{"formula": "cubic perovskite KMgF3", "xc": "DFT-PBE", "cell volume per atom [Å³/atom]": 13.3, "measured": "volume 12.67 Å³/atom (diffraction)"}